DFT results

InP, -1% isotropic strain within the (001) plane by PET-OMat-S+D3(BJ) (machine-learned potential) => volume per atom 25.3 A^3/atom [observed: unstrained InP (F-43m): volume 25.41 Å³/atom (diffraction)]